We ran r2SCAN0 on orthorhombic LaGaO3 (space group Pnma) (on the r2SCAN structure) and found that its calculated direct gap E$_g$^dir is 6.76 eV. In the lab, LaGaO3 (Pnma) shows a band gap of 4.4 eV.

We ran optB86b-vdW on monoclinic NiP$_2$ and found that its calculated direct gap E$_g$^dir is 0.36 eV. In experiments on it, the optical gap is 0.73 eV (300 K, direct).

When OsTe2 (space group Pa-3) (on the HSE06 structure) is calculated with DD-r2SCANH, the calculated direct gap E$_g$^dir is 0.53 eV.

When gamma-N$_4$Si$_3$ (on the r2SCAN structure) is calculated with G0W0 from PBE, the calculated direct gap E$_g$^dir is 5.26 eV. In experiments on it, the band gap is 4.8 eV (cubic spinel, powder, soft X-ray absorption and emission spectroscopy).

When KTaO3 (space group Pm-3m) (on the r2SCAN structure) is calculated with DD-r2SCANH with spin-orbit coupling, the calculated direct gap E$_g$^dir is 4.69 eV. In the lab, it shows a smallest direct gap of 4.15 eV (295 K, spectroscopic ellipsometry).

We ran LAK on 2H-S$_2$Sn (space group P$\bar{3}$m1) and found that its calculated direct gap E$_g$^dir is 2.43 eV. As measured, it has a smallest direct gap of 2.88 eV (CdI2 type (C6), direct transition, optical absorption).

We ran HSEsol on ilmenite BiNaO$_3$ and found that its calculated direct gap E$_g$^dir is 2.95 eV.

When matlockite-type BiIO is calculated with optB88-vdW, the calculated direct gap E$_g$^dir is 1.76 eV. In experiments on it, the smallest direct gap is 1.94 eV (298 K, optical absorption).

When 2H-AlN (on the r2SCAN structure) is calculated with QSGW with the vertex, the calculated direct gap E$_g$^dir is 6.58 eV. Experiment gives AlN (P63mc) a band gap of 6.02 eV (wurtzite, 298 K).

We ran LAK on OTeTh (space group P4/nmm) (remark: it relaxed far from the starting structure) and found that its calculated direct gap E$_g$^dir is 1.35 eV. In experiments on OTeTh (P4/nmm), the optical gap is 1.45 eV (at an unstated temperature, by optical absorption, on a single crystal).

When rhombohedral SbI3 (space group R-3) (on the r2SCAN+rVV10 structure) is calculated with G0W0 from PBE, the calculated direct gap E$_g$^dir is 2.87 eV. Experiment gives it a band gap of 2.2 eV.

When O$_2$Sr (space group I4/mmm) is calculated with optB88-vdW, the calculated direct gap E$_g$^dir is 3.17 eV.

When orthorhombic SrPbO3 (space group Pnma) (on the r2SCAN structure) is calculated with DD-RSH-CAM with spin-orbit coupling, the calculated direct gap E$_g$^dir is 1.77 eV. Experimentally, it has a band gap of 1.76 eV (optical).

We ran BEEF-vdW on Cd$_4$I$_3$P$_2$ (space group Pbca) and found that its calculated direct gap E$_g$^dir is 1.38 eV.

We ran LAK on zinc-blende CdTe (space group F-43m) and found that its calculated direct gap E$_g$^dir is 1.11 eV. Experiment gives CdTe (F-43m) a band gap of 1.56 eV (bulk).

We ran DD-r2SCANH with spin-orbit coupling on trirutile O$_6$Sb$_2$Zn (on the r2SCAN structure) and found that its calculated direct gap E$_g$^dir is 3.83 eV. When it is measured, the optical gap is 3.38 eV (the weak onset of a forbidden direct transition, at an unstated temperature, from a Tauc plot, on a single crystal).